DFT results

In the lab, ZnS (P63mc) shows a shear modulus of 33.3 GPa (single crystal), a Young's modulus of 87.3 GPa (single crystal), a Poisson's ratio of 0.31 (single crystal), a C11 of 122 GPa (single crystal, ultrasonic), a C12 of 66.3 GPa and a C13 of 46 GPa (single crystal, ultrasonic). At the B3LYP level, wurtzite ZnS (P63mc) shows an isotropic shear modulus of 34.7 GPa, an isotropic Young's modulus of 88.8 GPa, an isotropic Poisson's ratio of 0.282, an elastic constant C11 of 117 GPa, an elastic constant C12 of 48.7 GPa and an elastic constant C13 of 35.8 GPa.
According to HSE06+D3, tetragonal zircon BiVO<sub>4</sub> has an isotropic shear modulus of 39.4 GPa, an isotropic Young's modulus of 108 GPa, an isotropic Poisson's ratio of 0.365, an elastic constant C11 of 223 GPa, an elastic constant C12 of 48.8 GPa and an elastic constant C13 of 95.5 GPa.
As measured, NdB6 (Pm-3m) has a C11 of 469 GPa (single crystal, 200 K, ultrasonic) and a C12 of 73 GPa (single crystal, 200 K, ultrasonic). According to MS2, NdB<sub>6</sub> (No. 221) has an isotropic shear modulus of 115 GPa, an isotropic Young's modulus of 286 GPa, an isotropic Poisson's ratio of 0.242, an elastic constant C11 of 497 GPa, an elastic constant C12 of 29.1 GPa and an elastic constant C13 of 29.1 GPa.
According to r2SCAN+rVV10, Mg<sub>7</sub>Si<sub>4</sub>O<sub>14</sub>(OH)<sub>2</sub> (No. 5) has an isotropic shear modulus of 98.5 GPa, an isotropic Young's modulus of 243 GPa and an isotropic Poisson's ratio of 0.232.
According to BLYP, FeGe(OH)<sub>6</sub> (No. 1) has an isotropic shear modulus of 42.0 GPa, an isotropic Young's modulus of 104 GPa and an isotropic Poisson's ratio of 0.240.
According to AM05, CaZn2 (Imma) has an isotropic shear modulus of 26.5 GPa, an isotropic Young's modulus of 67.6 GPa, an isotropic Poisson's ratio of 0.274, an elastic constant C11 of 114 GPa, an elastic constant C12 of 14.3 GPa and an elastic constant C13 of 35.5 GPa.
As measured, RbCl (Fm-3m) has a shear modulus of 7.5 GPa (cubic, 293 K, polycrystal average from single-crystal data), a Young's modulus of 19.73 GPa (NaCl structure, polycrystal, 298 K, Voigt-Reuss-Hill average of single-crystal constants, from single-crystal elastic constants), a Poisson's ratio of 0.29 (cubic, polycrystal, 293 K), a C11 of 36.4 GPa (rocksalt) and a C12 of 6.2 GPa (rock salt, single crystal). At the vdW-DF2 level, rocksalt RbCl (No. 225) shows an isotropic shear modulus of 8.58 GPa, an isotropic Young's modulus of 22.1 GPa, an isotropic Poisson's ratio of 0.288, an elastic constant C11 of 42.8 GPa, an elastic constant C12 of 4.6 GPa and an elastic constant C13 of 4.6 GPa.
According to rVV10, orthorhombic perovskite LaGaO<sub>3</sub> has an isotropic shear modulus of 74.3 GPa, an isotropic Young's modulus of 192 GPa, an isotropic Poisson's ratio of 0.292, an elastic constant C11 of 223 GPa, an elastic constant C12 of 101 GPa and an elastic constant C13 of 100 GPa.